Computed values

[DFT (LDA)] Sc2HfPt9 in P4/mmm, neutral Pt vacancy (site 4 of 4), 24-atom cell: density of states within about 0.4 eV of the Fermi level = 0.513 states/eV per atom
[TM] rhombohedral LaBiRu2O6 in No. 146, neutral point defect Va_Ru (site 2 of 2), 30 atoms per supercell (remark: doubtful: the average over energy may be far from the value at the Fermi level itself, and can even change the other way): density of states within about 0.4 eV of the Fermi level = 0.713 states/eV per atom
[SOGGA] NiTa2S6, neutral point defect Va_S (next to 1 Ni) in a sheet, 27 atoms per supercell: density of states within about 0.4 eV of the Fermi level = 0.283 states/eV per atom, spin polarisation near the Fermi level = 1.46 %, largest spin moment on one atom = 0.410 μB
[DFT-PBEsol] monoclinic Y4CTe2 in No. 12, (001) slab, film thickness 21.8 Å: density of states within about 0.2 eV of the Fermi level = 0.654 states/eV per atom
[optB88-vdW] 6R-TaSe2 in R3m, Zr substituting for Ta (site 1 of 2), 1 in 8 (remark: doubtful: it includes the strain energy of another functional's geometry): substitution energy = -1.6 eV
[WC] tetragonal Mn4CoPd2Ni in No. 139: density of states within about 0.4 eV of the Fermi level = 0.583 states/eV per atom, spin polarisation near the Fermi level = -3.71 %, largest spin moment on one atom = 3.578 μB
[PBEsol+U] cubic LiTl2FeF6 in No. 225, neutral point defect Va_Fe, 40 atoms per supercell: net spin moment of the cell = 16 μB, largest spin moment on one atom = 4.243 μB
[DFT-PBEsol] monoclinic Pb4SnSe2Te3 in No. 12, point defect As_Te (site 2 of 2), substituted fraction x = 1/9: substitution energy = 1.1 eV
[DFT (r2SCAN)] monoclinic silver gallium telluride (AgGaTe2) in No. 14: volume = 30 Å³/atom [measured: AgGaTe2 (I-42d): volume = 29.51 Å³/atom (diffraction)]
[DFT-PBEsol] tetragonal Sr2Pt3AgAl4 in No. 115: density of states within about 0.4 eV of the Fermi level = 0.553 states/eV per atom
[DFT (LDA)] CaAg2GaS4 in I-42m, (100) surface, 16.9 Å film (remark: doubtful: it includes the strain energy of another functional's geometry): surface energy = 0.6 J/m2
[DFT (r2SCAN)] tetragonal TlHF2 in No. 140, (100) slab, film thickness 5.9 Å: electron affinity = 3.0 eV
[optPBE-vdW] tetragonal SrIr2In2 in No. 129, neutral point defect Va_Ir (4-fold site), 30 atoms per supercell: density of states within about 0.4 eV of the Fermi level = 0.468 states/eV per atom
[r2SCAN+D3(BJ)-ATM] HgAlSCl in P3m1, (11-20) surface, 5.4 Å film: electron affinity = 3.8 eV
[r2SCAN+rVV10] monoclinic Ta2Mo2Se7Te in No. 6, neutral point defect Se_Mo (next to 6 Se), 24 atoms per supercell: mean outward shift of the defect site's first shell of neighbours = 0.146 Å, largest shift of a host atom = 0.301 Å
[optB88-vdW] Co2PtCu4 in P1 (remark: doubtful: it includes the strain energy of another functional's geometry): energy of mixing from Pt3Cu4 and Co3Cu4 in the R3 structure = -11.20 meV/atom
[DFT (LDA)] rhombohedral MgIn2GeO6 in No. 146, point defect P_O (site 2 of 2), substituted fraction x = 1/24: net spin moment of the cell = 1 μB, largest spin moment on one atom = 0.505 μB
[MS1] ZrWSi, film, in (001) orientation,, around 8 Å in thickness, indices relative to the ordered structure's axes, outermost Zr exchanged for Ta: density of states within about 0.2 eV of the Fermi level = 0.608 states/eV per atom
[DFT-PBEsol] orthorhombic Ba2Au4Ga3Sb in No. 21, point defect Ca_Ba, substituted fraction x = 1/6: substitution energy = 0.4 eV
[r2SCAN+D3(BJ)] Hf2TiSe4Te2 in Cm, sheet, 1 layer: formation energy = -1.2 eV/atom
[r2SCAN+D3(BJ)] TiS2 in P-3m1, Mg substituting for Ti, 1 in 9: substitution energy = 3.0 eV
[r2SCAN+SOC] tetragonal TaCu2Al in No. 123, neutral point defect Va_Al, 32 atoms per supercell: density of states within about 0.4 eV of the Fermi level = 0.521 states/eV per atom
[HSEsol] Ca3NTe in Pm-3m: density of states within about 0.4 eV of the Fermi level = 0.279 states/eV per atom
[DFT (r2SCAN)] TbIr2Si2 in I4/mmm, (100) surface, 8.1 Å film: magnetic moment = 1.2 μB/atom
[MACE-MPA-0 (machine-learned potential)] rhombohedral Sr2NiGe in No. 160: shear modulus (Hill average) = 12.67 GPa, Young's modulus (Hill average) = 33.17 GPa, elastic constant C11 = 62.36 GPa, elastic constant C12 = 19.18 GPa, elastic constant C13 = 15.31 GPa, elastic constant C33 = 42.02 GPa
[r2SCAN+rVV10] Sc5Zn4Al in P4/mmm: formation energy = -0.4 eV/atom
[HISS] rhombohedral CoNiCu2 in No. 166: theoretical band gap = 0.0 eV
[hybrid DFT (HSE06)] Sc5MoN6 in C2/m, (010) surface, 14.0 Å film: work function = 2.4 eV
[DFT (r2SCAN)] tetragonal ZrCoPt2 in No. 139, (100) slab, film thickness 5.8 Å: mean distance to the nearest neighbour = 2.761 Å, distance between the film's outermost nuclei = 4.146 Å, shortest distance between two atoms = 2.742 Å
[MACE-MPA-0 (machine-learned potential)] rhombohedral V2RhC in No. 160 (remark: without LO-TO splitting): highest zone-center phonon = 529 cm-1
[MACE-MPA-0 (machine-learned potential)] monoclinic Cs4Pd2TeSe3 in No. 6: volume = 35 Å³/atom
[hybrid DFT (HSE06)] monoclinic TaWMo2S8 in No. 6, neutral point defect Mo_S (site 5 of 8), 24-site supercell, all Δμ = 0 relative to the elemental phases (remark: doubtful: it includes the strain energy of another functional's geometry): formation energy = 4.4 eV